Computed values

compound, symmetry, system, theory, remark, result, experimental value
YHfN₂, R3̄m, -, DFT-HSE06, -, enthalpy of formation -1.86 eV atom⁻¹, -
NbIr, P4/mmm, "+1.6% biaxial strain in the (110) plane, other dimensions held", N12, -, lowest optical phonon frequency at Γ (imaginary shown as negative) 131.4 cm-1, -
TiZnIr₂, P4/mmm, -, PET-OMAD-S (machine-learned potential), -, elastic-constant Debye temperature TD 305.2 K, -
Ge₁₁C₅, P3m1, -, GFN1-xTB (tight binding), without LO-TO splitting, top zone-centre optical mode 1416 cm-1, -
VNbWC₃, I4mm, +1.5% [100] uniaxial strain, DFT-HSE06, -, volume 10.2 Å³/atom, -
IrSbTe, Pca2₁, -, DFT-r2SCAN, without LO-TO splitting, top zone-centre optical mode 209 cm-1, -
Cu₂AlGaS₂Se₂, C2, -, PBEsol+U, -, ΔH_mix relative to CuAlSSe (I212121) and CuGaSSe (I212121) 1.129 meV/atom, -
Ga7P5Sb2, R3m, on the lattice of In7P5Sb2, DFT-PBEsol, -, lowest optical phonon frequency at Γ (imaginary shown as negative) 31.08 cm-1, -
YPb2, P21/m, -, MACE-MPA-0 (machine-learned potential), -, volume 29.1 Å³/atom, YPb2 (Cmcm): volume = 27.77 Å³/atom (diffraction)
ordered Ge₀.₆₂₅Sn₀.₃₇₅, R3m, -, HISS, -, density of states within about 0.2 eV of the Fermi energy 0.025 states/eV per atom, -
IrRh, P-6m2, -, LAK, -, volume 14.6 Å³/atom, -
YZrIr₂Al, I4̄m2, -1.2% [001] uniaxial strain, mBEEF, -, density of states within about 0.2 eV of the Fermi energy 0.742 states/eV per atom; elastic strain energy 1.296 meV/atom; uniaxial normal stress (compression negative) -1.797 GPa, -